crystal & space group & case & experiment & method & remark & result \\
\hline
Nb12MoW3 & I4/mmm & -0.5% biaxial strain in the (001) plane & - & r²SCAN & - & ε$_{⊥}$ (normal to the (001) plane) 0.489 % \\
Ga2SbB2As5 & Imm2 & - & - & GGA-PBEsol & - & formation energy per atom 0.1 eV per atom \\
ScSb & P213 & - & ScSb (Fm-3m): formation enthalpy = -224 kJ/mol (298 K, direct synthesis calorimetry) & PET-OMat-S (machine-learned potential) & - & formation energy per atom -0.8 eV per atom \\
tetragonal Ba$_{5}$CuZn$_{4}$ & P4/mmm, no. 123 & - & - & r²SCAN & - & calculated density 5.067 g cm⁻³; average nearest-neighbor distance 3.494 Å; lattice parameter along the a axis 4.021 Å; cell length c 20.50 Å; ⟨d⟩ from the Cu site to its 8 NNs 3.447 Å \\
tetragonal CBrN & P4/nmm, no. 129 & - & - & PBEsol+D3(BJ) & - & atomic volume 21 A^3/atom \\
tetragonal MgRuO$_{4}$ & I4$_{1}$/a, no. 88 & - & - & SevenNet-0 (machine-learned potential) & without LO-TO splitting & ω$_{max}$(Γ) 794 cm-1 \\
tetragonal In$_{4}$BiSe$_{3}$ & I4/mmm, no. 139 & - & - & OFR2 & - & density of states within about 0.2 eV of the Fermi energy 0.381 states/eV per atom \\
tetragonal CaRuPtSi$_{2}$ & I$\bar{4}$m2, no. 119 & - & - & r2SCAN+rVV10 & - & reflectance (589 nm) 52.37 %; n(589 nm) 2.864; extinction coefficient κ (λ = 589 nm) 3.020; n(193 nm) 1.874; extinction coefficient κ (λ = 193 nm) 1.725 \\
orthorhombic AgCNSe & Pnnm, no. 58 & - & - & MACE-MPA-0 (machine-learned potential) & without LO-TO splitting & ω$_{max}$(Γ) 2151 cm-1 \\
Fe6CoSi & P4/mmm & +0.5% biaxial strain in the (110) plane & - & PBEsol+DMFT & - & calculated band-gap energy 0.0 eV \\
L21 UNi$_{2}$In & - & - & - & MS0 & - & formation energy per atom 0.0 eV per atom \\
cubic TiMn$_{4}$Al & F$\bar{4}$3m, no. 216 & -3% biaxial strain in the (111) plane & - & GGA-PBEsol & - & density of states within about 0.2 eV of the Fermi energy 1.187 states/eV per atom; strain-induced change in total energy 27.41 meV per atom; average of the two in-plane principal stresses (tension taken as positive) -12.50 GPa \\